Simulation summary

Calculations on NaCl-type CdS (biaxially strained by +1% in the (110) plane) with r2SCAN yield a ΔE vs. the undeformed cell of 1.756 meV per atom and an average in-plane stress (tensile positive) of 1.379 GPa. With LDA, we obtain for ordered SnTe₁.₂₅Se₀.₇₅ (P3m1) a heat of formation of -0.2 eV atom⁻¹. Calculations on Sr2Ga2Al2TeS7 (Cm) (+2.4% uniaxial strain along [100]) with HSE06 yield a computed VBM–CBM gap of 3.8 eV. With RPA@r2SCAN, we obtain for ordered W₀.₅Mo₀.₅ (Fd3̄m) a total energy with respect to the Cmmm structure of 8.94 meV per atom. With PET-OMat-S (machine-learned potential), we obtain for Rb₃RhH₆ (Fm3̄m) (remark: without LO-TO splitting) a highest optical phonon frequency at Γ of 1852 cm⁻¹. With r2SCAN, we obtain for MgSc₂Ga (P4/mmm) (remark: doubtful) an electron-phonon resistivity at 300 K of 35 μΩ cm. With r2SCAN+D4, we obtain for Cd₂Zn₃S₄Te (R3m) a heat of formation of -0.8 eV atom⁻¹. With PBEsol, we obtain for Pb₄CdS₃Se₂ (I4mm) (remark: without LO-TO splitting) a highest optical phonon frequency at Γ of 210 cm⁻¹. Calculations on Rb₄H₂O₂BrCl (Pm) with r2SCAN yield a maximum phonon frequency at Γ (simulation cell) of 3769 cm⁻¹ and an E_mix (ref. Rb₂HOBr and Rb₂HOCl, both P21/m) of 2.221 meV per atom. Calculations on MnNiGa (I4mm) with r2SCAN yield a net spin moment of 1.4 μ_B/atom. With PBEsol, we obtain for TiCu₂Ga (F4̄3m) a volume per atom of 13 Å3/atom. With WC, we obtain for CaIrGe₂ (R3̄m) a computed VBM–CBM gap of 0.0 eV. With PET-OMAD-S (machine-learned potential), we obtain for PtGe4S2Se3 (R3m) a heat of formation of -0.2 eV atom⁻¹. With PET-MAD-S 1.6 (machine-learned potential), we obtain for RaGaO6I (P312) a volume per atom of 15 Å3/atom. Calculations on Cd2ZnS2Te (P3m1) with r2SCAN+D4 (remark: doubtful: the gap is so narrow that the bands may be crossed or inverted) yield a computed smallest direct gap of 0.073 eV. With r2SCAN, we obtain for TaWCu₂ (Pm) a heat of formation of 0.2 eV atom⁻¹. With PET-OMat-S (machine-learned potential), we obtain for TaMn2 (I4/mmm) a volume per atom of 14 Å3/atom. As measured, TaMn2 (P63/mmc) has a volume of 13.26 Å³/atom (diffraction). Calculations on MgCu₂SiSe₄ (I4̄2m) with BEEF-vdW yield a heat of formation of -0.5 eV atom⁻¹. With PET-OMat-S (machine-learned potential), we obtain for Zn2Ge2P2SbAs (P1) a G_VRH of 37.94 GPa, a Young's modulus (Voigt–Reuss–Hill average) of 93.90 GPa, a maximum phonon frequency at Γ (simulation cell) of 346.1 cm⁻¹, an E_mix (ref. ZnGePAs and ZnGePSb, both Cc) of 10.04 meV per atom, a Voigt-Reuss-Hill Poisson ratio ν_VRH of 0.238 and a polycrystalline longitudinal sound velocity of 4.808 km/s. With MACE-MPA-0 (machine-learned potential), we obtain for Nb₄Rh₄Sn₃Sb (P4̄3m) a polycrystalline longitudinal sound velocity of 5.426 km/s, a transverse sound velocity v_t of the polycrystalline aggregate of 2.644 km/s and an elastic-constant Debye temperature T_D of 326.1 K. With PBEsol, we obtain for HgScOSe (C2/m) an electron band mass of 0.97 mₑ. Calculations on LuCoPO (P4/nmm) (+1.5% biaxial strain in the (001) plane) with LDA (VWN) yield a DOS within ~0.2 eV of E_F of 0.443 states/eV per atom, a degree of spin polarisation around E_F of -10.78 % and a largest atomic spin magnetic moment of 0.317 μB. With PBEsol, we obtain for Ca₂ThTe₃S (Amm2) an average high-frequency dielectric constant of 6.984 and a polarization-averaged long-wavelength refractive index of 2.643. Calculations on Ag3Cu2 (C2/m) with HSE06 yield a volume per atom of 16 Å3/atom.